Calculations on Ba1 Ni1 O5 Y2 [Immm, No. 71] with r2SCAN+U yield a shear modulus G of 76 GPa and a Young's modulus E of 195 GPa.

With r2SCAN+rVV10, we obtain for a (101̄7) slab of pilsenite (Bi₄Te₃) [R3̄m, No. 166] a work function of 4.17 eV.

Calculations on Ga9 Mg2 Na3 [Immm, No. 71] with r²SCAN yield a net magnetic moment μ of 0.00 Bohr magnetons per atom.

Calculations on Th2C2As [C2/c] with r²SCAN yield a heat of formation of -0.92 eV atom⁻¹.

With r²SCAN, we obtain for the B1 Fe1 Si1(151) surface [Cmcm, No. 63] a work function of 4.72 eV.

Calculations on Bi6IO12 [R-3] with r²SCAN yield a cell volume per atom of 15.9 Å³/atom.

With r2SCAN+rVV10, we obtain for ZrIrBi [F-43m] a net magnetic moment μ of 0.00 Bohr magnetons per atom.

Calculations on Ni2 O4 Zr1 [Fd3̄m, No. 227] with r2SCAN+U yield a net magnetic moment μ of 0.57 Bohr magnetons per atom.

Calculations on Rh2MnPb [Fm-3m] with r²SCAN yield a cell volume per atom of 16.1 Å³/atom. Experiment gives it a volume of 15.41 Å³/atom (diffraction).

Calculations on the N4 Y3 Zr2(0001) surface [P3̄m1, No. 164] with r²SCAN yield a work function of 3.54 eV.

Calculations on Ba1 Mg3 N4 Ti1 [P1̄, No. 2] with r²SCAN yield a ρ of 4.14 g/cm3, an E_compound − E_competing phases of 12 meV per atom and a cohesive energy of 4.63 eV atom⁻¹.

Calculations on Ba4 Cl6 O1 [P6₃mc, No. 186] with diffusion Monte Carlo on cohesion (with LDA's fixed nodes, against r2SCAN) yield a DMC correction to E_coh of -0.05 eV atom⁻¹.

With r²SCAN, we obtain for the In2 O3(110) surface [Ima2, No. 46] a surface energy γ of 1.08 J m⁻².

With r2SCAN+U, we obtain for As1 Ni1 O3 [P3̄1m, No. 162] a cell volume per atom of 12.6 Å³/atom.

Calculations on O8 Sr3 V2 [R3̄m, No. 166] with r2SCAN+rVV10 yield a ρ of 4.54 g/cm3, an E_compound − E_competing phases of -95 meV per atom and a cohesive energy of 6.14 eV atom⁻¹.

With r²SCAN, we obtain for the (001) surface of KGaH4 [Pnma] a surface energy γ of 0.13 J m⁻².

With r²SCAN, we obtain for Fe3 Sn4 [C2/m, No. 12] a cell volume per atom of 19.1 Å³/atom.

With r²SCAN, we obtain for the B2 Mg3 Rh5(110) surface [P4/mbm, No. 127] a work function of 3.90 eV.

Calculations on Pb7 Sn1 Te8 [Fm3̄m, No. 225] with r2SCAN+rVV10 yield a shear modulus G of 28 GPa and a Young's modulus E of 70 GPa.

With AFQMC on cohesion (with the RPA's size correction), we obtain for Al1 B1 S4 Zn1 [I4̄, No. 82] an AFQMC cohesive energy of 4.23 eV atom⁻¹ and a proportion of the cohesion energy arising from correlation effects of 35 %.

With PBEsol+DMFT at 600 K with a fixed double counting, we obtain for L21 Co₂FeAl a magnetic-ion contribution to the states at the poorer edge of the DMFT gap (0 if there is no gap or a wide band sets it) of 0.00 %.

Calculations on Ga5 Ni1 Rh6 [Immm, No. 71] with r²SCAN yield a bulk modulus of 214 GPa.

With r²SCAN, we obtain for Ag2 Ca1 Ge2 [I4/mmm, No. 139] a heat of formation of -0.32 eV atom⁻¹.

Calculations on Ba1 F5 La1 [P4/nmm, No. 129] with r²SCAN yield a heat of formation of -4.36 eV atom⁻¹.